Simulation summary

## Ga3Sb3Te4Se2 in P-1
DFT-PBEsol results
volume: 27 Å³/atom

## titanium niobium tantalum nitride Ti2NbTa3N6 in R3
DFT-r2SCAN results
volume: 10 Å³/atom

## Mg-Hf-Zr compound Mg3Hf4Zr2 in P-1, pressure: 2 GPa
HISS results
volume: 23 Å³/atom

## LiGaSe2 in I-42d
DFT-r2SCAN results
volume: 23 Å³/atom
measured: LiGaSe2 (Pna21): volume = 22.98 Å³/atom (diffraction)

## dysprosium copper phosphide DyCuP2 in I-4m2
DFT-r2SCAN results
volume: 18 Å³/atom

## cesium palladium selenide Cs2PdSe2 in Immm
SCAN results
volume: 32 Å³/atom

## Mg3NiO4 in Pm-3m, -3% uniaxial strain along [110]
MACE-MPA-0+D3(BJ) (machine-learned potential) results
volume: 9 Å³/atom

## Pb5SSe4 in C2/m
DFT-HSE06 results
volume: 29 Å³/atom

## HfSnGe2O7 in C2
MACE-MPA-0 (machine-learned potential) results
volume: 14 Å³/atom

## cubic Tl2SiF6 in Fm-3m
PET-OMAD-S (machine-learned potential) results
volume: 17 Å³/atom

## Cu2SnS3 in Cc, +0.5% uniaxial strain along [001]
DFT-r2SCAN results
volume: 20 Å³/atom
measured: unstrained Cu2SnS3 (Cc): volume = 20.11 Å³/atom (diffraction)

## chalcopyrite InCuS2, biaxially strained by +3% in the (001) plane
DFT (LDA) results
volume: 21 Å³/atom
measured: unstrained InCuS2 (I-42d): volume = 21.20 Å³/atom (diffraction)

## CdTiSeO6 in P312
DFT (LDA) results
volume: 11 Å³/atom

## FrFeF6 in R-3m
DFT-r2SCAN results
volume: 18 Å³/atom

## Pt-Pd compound Pt2Pd3 in I4/mmm
r2SCAN-L results
volume: 15 Å³/atom

## MgP2O6 in P-31m
DFT-r2SCAN results
volume: 9 Å³/atom